La$_2$MoO$_6$ (I-42m) was studied in HSE, where its calculated minimum direct band gap equals 5.14 eV. Measurements on it find a band gap of 3.65 eV (powder, absorption edge from reflection spectrum). NiFeOF$_3$ (Pmn2$_1$) was studied in r2SCAN+U, where its calculated energy band gap equals 2.92 eV. HfNbV$_4$ (F-43m) was studied in GGA-PBE, where its volume per atom equals 15.7 Å³/atom. BaZn$_2$Sb$_2$ (P-3m1) was studied in HSE, where its calculated energy band gap equals 0.20 eV. LiMgIr$_2$As (Cc) was studied in r²SCAN, where its D$_{calc}$ equals 9.33 g/cm³, its energy relative to competing phases equals 151 meV atom⁻¹, its energy of cohesion equals 4.47 eV per atom and its electronic DOS g(E$_F$) equals 0.16 per eV per atom. Within r²SCAN, MnCo (R-3m) is found to have a D$_{calc}$ of 7.72 g/cm³, an energy of cohesion of 3.95 eV per atom and an electronic DOS g(E$_F$) of 0.89 per eV per atom. Within GGA-PBE, Ti$_2$TaRu$_2$Rh (P-3m1) (without spin polarization) is found to have a D$_{calc}$ of 10.57 g/cm³, an energy of cohesion of 6.91 eV per atom and an electronic DOS g(E$_F$) of 1.25 per eV per atom. Within r²SCAN, ScTiSiP (Cmcm) is found to have a bulk modulus B$_0$ of 120 GPa. Within r2SCAN+rVV10, Pb$_3$O$_4$ (Pbam) is found to have a net magnetization of 0.00 Bohr magnetons per atom. MnNi$_3$Ge (P4/nmm) was studied in GGA-PBE, where its D$_{calc}$ equals 7.83 g/cm³, its energy relative to competing phases equals 106 meV atom⁻¹, its energy of cohesion equals 4.52 eV per atom and its electronic DOS g(E$_F$) equals 0.41 per eV per atom. TlAs$_4$O$_6$F (P1) was studied in rev-vdW-DF2, where its volume per atom equals 19.3 Å³/atom. Within r²SCAN, Sr$_2$NiRhO$_6$ (Fm-3m) is found to have a calculated minimum direct band gap of 0.16 eV. Within GGA-PBE, LaCuSb$_2$ (P4/nmm) is found to have a net magnetization of 0.00 Bohr magnetons per atom. Within r2SCAN+rVV10, Mn2CuSb2 (P-6m2) is found to have a net magnetization of 1.55 Bohr magnetons per atom. Rb$_2$Zn$_2$O$_3$ (C2/m) was studied in r²SCAN, where its volume per atom equals 16.4 Å³/atom. TaRh$_2$Zn (Fm-3m) was studied in r²SCAN, where its net magnetization equals 0.00 Bohr magnetons per atom.